Simulation summary

Crystal; Space group; Case; Method; Least direct gap by G0W0 from r2SCAN [eV]; Excess of the least direct gap over the band gap by G0W0 from r2SCAN [eV]; observed
FeOCl-type ZrNCl; -; -; G₀W₀@r2SCAN; 3.15; 0.00; ZrNCl (R-3m): smallest direct gap 3.4 eV (at an unstated temperature, by optical absorption)
hexagonal GeSb2Te4; No. 166; start: r²SCAN; G₀W₀@r2SCAN; 0.63; 0.07; -